PBEsol+SOC predicts that HfWCS (P-6m2, #187) (remark: doubtful: it includes the strain energy of another functional's geometry) has a heat of formation of -0.7 eV/atom.

SCAN+rVV10 gives ZrNbAlGa₃ (R3m, #160) a heat of formation of -0.5 eV/atom.

revTPSS gives Zr₃S₂Se₄ (P3m1, #156) (remark: doubtful: it includes the strain energy of another functional's geometry) a heat of formation of -1.5 eV/atom.

r²SCAN predicts that zircon-type ScPO4 (I41/amd) has a heat of formation of -3.2 eV/atom.

PET-OMat-S (machine-learned potential) gives In₃GaAlP₅ (Cm, #8) a heat of formation of -0.3 eV/atom.

r²SCAN predicts that Zr₄CoAg (P4/mmm, #123) has a heat of formation of -0.2 eV/atom.

optB86b-vdW gives SrCa₂TeSe₂ (Cm, #8) (remark: doubtful: it includes the strain energy of another functional's geometry) a heat of formation of -2.0 eV/atom.

GGA-PBEsol predicts that NbV3C4 (Pm-3m) has a heat of formation of -0.5 eV/atom.

r²SCAN gives Cu₂GeS₃ (Imm2, #44) a heat of formation of -0.4 eV/atom. In experiments on Cu2GeS3 (Cc), the formation enthalpy is -214 kJ/mol (by electromotive force measurements).

r2SCAN+rVV10 predicts that BeAg₂PbSe₄ (I-4, #82) has a heat of formation of -0.3 eV/atom.

r²SCAN gives YPdAl₂ (Cmcm, #63) a heat of formation of -0.9 eV/atom.

GGA-PBEsol gives Sr₄SiGeO₈ (F222, #22) a heat of formation of -2.8 eV/atom.